| Formula | Symmetry | Functional | Computed band gap Eg [eV] | measured |
|---|---|---|---|---|
| AsOsSe | #14 | HSE | 1.60 | - |
| Cr₇Mg₁₆N₂₄Te | #6 | HSE | 0.99 | - |
| ordered ZnSnAs₁.₅P₀.₅ | #5 | HSE | 0.91 | - |
| Br₁₆Ca₅GaPb₂ | #8 | HSEsol | 0.87 | - |
| Ge₇InSc₁₆Se₃₂ | #215 | HSEsol | 0.00 | - |
| CuHfSi₂ | #129 | GGA-PBEsol | 0.00 | - |
| Tl3NbO4 | P63 | HSE | 3.60 | - |
| La2SiO5 | P21/c | an optimally tuned hybrid with spin-orbit coupling | 7.05 | optical gap = 4.94 eV (undoped, indirect-allowed Tauc plot, diffuse reflectance) |
| Ba₂GaTe₅Y | #36 | an optimally tuned hybrid with spin-orbit coupling | 1.30 | band gap = 1.08 eV (powder, diffuse reflectance) |
| BiIn₁₁S₃₆Y₁₂ | #6 | HSE06+D3 | 2.51 | - |
| 2H delafossite AgAlO₂ | - | r²SCAN+rVV10 | 1.91 | AgAlO2 (Pna21): band gap = 2.83 eV |
| HgP | #166 | G0W0 with spin-orbit coupling | 0.74 | - |
| ordered Mg₀.₅Hg₀.₅Te | #160 | DD-r²SCANH with spin-orbit coupling | 0.91 | - |
| NaCl-type IK | - | HSE | 4.94 | band gap = 6.2 eV (B1 (NaCl-type)) |
| AgF₆Sn | #2 | r²SCAN | 1.01 | - |
| Ge₂I₆Pb | #162 | G0W0 with spin-orbit coupling | 2.63 | - |
| Cu₁₈MoO₃₆Sc₁₇ | #164 | r²SCANh | 2.71 | - |
| AcAg₂Mg₉ | #141 | r²SCAN | 0.00 | - |
| TlSe-type InS₂Tl | - | HSE | 1.49 | InS2Tl (C2/c): band gap = 2.2 eV (indirect) |
| CdZn3Te4 | P-43m | HSE06+D3 | 2.15 | - |
| ordered CaZr₀.₅Ti₀.₅GeO₅ | #2 | DD-r²SCANH with spin-orbit coupling | 6.08 | - |
| As₇In₂₄PdSe₄₈ | #1 | r²SCAN+rVV10 | 0.54 | - |
| Ge₂In₆O₉Pt | #225 | HSE | 2.62 | - |
| GaSb | #139 | HSE | 0.00 | GaSb (phase not stated): band gap = 0.7 eV (single crystal, 298 K, E0 transition, optical measurement) |
| BiScSe₃ | #62 | G0W0 with spin-orbit coupling | 1.47 | - |
| BaCaGe | Pnma | G0W0 with spin-orbit coupling | 0.73 | - |
| ordered Cd₀.₅Zn₀.₅Te | #122 | DD-r²SCANH with spin-orbit coupling | 1.87 | - |
| Ag₃AsSe₄ | #31 | DD-RSH-CAM with spin-orbit coupling | 1.08 | - |
| 3R-AgInO₂ | - | DD-RSH-CAM with spin-orbit coupling | 2.35 | band gap = 1.92 eV (α, delafossite) |
| Ca₃GeO | #62 | HSE | 0.64 | Ca3GeO (Imma): band gap = 0.8 eV (powder, diffuse reflectance) |
| YbAu4 | I4/m | r²SCAN+rVV10 | 0.00 | - |
| KCaAs | P4/nmm | HSE | 2.07 | - |